Simulation summary

Experimentally, BaPtGe (P213) has a volume of 25.59 Å³/atom (diffraction). MACE-MPA-0 (machine-learned potential) gives hexagonal BaPtGe (space group P-6m2, no. 187) a volume of 27 Å³ per atom.
LDA predicts that rhombohedral Ti2CN (space group R-3m, no. 166) (+2.25% biaxial strain in (0001), no Poisson relaxation) has a mean distance to the nearest neighbour of 2.139 Å, a shortest distance from N to its first shell of neighbours of 2.143 Å and a longest distance from N to its first shell of neighbours of 2.143 Å.
GGA-PBE gives monoclinic PbHg5S6 (space group Pm, no. 6) a volume of 28 Å³ per atom.
GGA-PBEsol gives tetragonal Sr2PbGeO6 (space group P4/mmm, no. 123) (remark: doubtful) a density of states within about 0.2 eV of the Fermi level of 0.068 states/eV per atom.